First-principles data

Within DFT-PBEsol, InAl2P2As in Imm2 (remark: doubtful) is found to have a directionally averaged hole effective mass (harmonic mean) of 0.528 m_0.

ilmenite ZnSnO3 was studied in SevenNet-l3i5 (machine-learned potential), where its E − E(C2/m) equals -4.47 meV/atom.

Ca2FeSbO6 in P21/m was studied in DFT-r2SCAN, where its total magnetic moment per atom equals 0.00 Bohr magnetons per atom.

Within DFT-PBEsol, alpha-Mg3Sb2 (under biaxial strain of -1% in the (11-20) plane) is found to have an average volume per atom of 25.5 Å³/atom. In the lab, unstrained Mg3Sb2 (P-3m1) shows a volume of 26.18 Å³/atom (diffraction).

cubic double perovskite Sr2ZnMoO6 (P = 2 GPa) was studied in DFT-PBEsol, where its average volume per atom equals 12.2 Å³/atom. When Sr2ZnMoO6 (I4/m) at ambient pressure is measured, the volume is 12.46 Å³/atom (diffraction).

Within DFT-PBE, M'-YTaO4 in P2/c (under biaxial strain of +2% in the (100) plane) is found to have a directionally averaged hole effective mass (harmonic mean) of 2.003 m_0.

A nanosheet of PtZrS4 (fixed HfZrS4 cell) was studied in DFT-PBEsol, where its valence band maximum below the vacuum level equals 6.28 eV.

Within DFT-PBE, alpha-Pt2Si is found to have an average volume per atom of 15.7 Å³/atom. In experiments on it, the volume is 15.49 Å³/atom (diffraction).